MgCd2ZnTe4 (Cm), +2% biaxial strain in the (001) plane, other dimensions held
functional: PBEsol+D3(BJ)
calculated band gap: 0.74 eV

hexagonal vanadium nitride (VN) (P63mc, no. 186)
functional: PW91
volume: 10.8 Å³/atom
measured: VN (Fm-3m): volume 8.77 Å³/atom (diffraction)

orthorhombic ordered Mg0.25Zn0.75O (Amm2, no. 38), -3.6% biaxial strain in the (010) plane, other dimensions held
functional: DFT (PBEsol)
mean electron effective mass: 0.23 m_e

InGaAl2Se6 (Cm), +1.2% biaxial strain in the (001) plane
functional: DFT (r2SCAN)
volume: 28.9 Å³/atom

WZ indium arsenide
functional: PW91
volume: 29.6 Å³/atom
measured: InAs (F-43m): volume 27.79 Å³/atom (diffraction)

B11 AgZr
functional: DFT (PBEsol)
lattice constant a: 3.445 Å
lattice constant c: 6.530 Å
density: 8.532 g/cm³
mean distance to the nearest neighbour: 2.877 Å
shortest distance from Ag to another atom: 2.849 Å
measured: a = 3.47 Å (TiCu type (B11))

TaTi3Si4 (Pmmm), +4.5% biaxial strain in the (001) plane
functional: DFT (r2SCAN)
calculated band gap: 0.00 eV

gallium antimonide (GaSb), free-standing 2D crystal
functional: RPBE
remark: doubtful
density of states within about 0.2 eV of the Fermi level: 0.225 states/eV per atom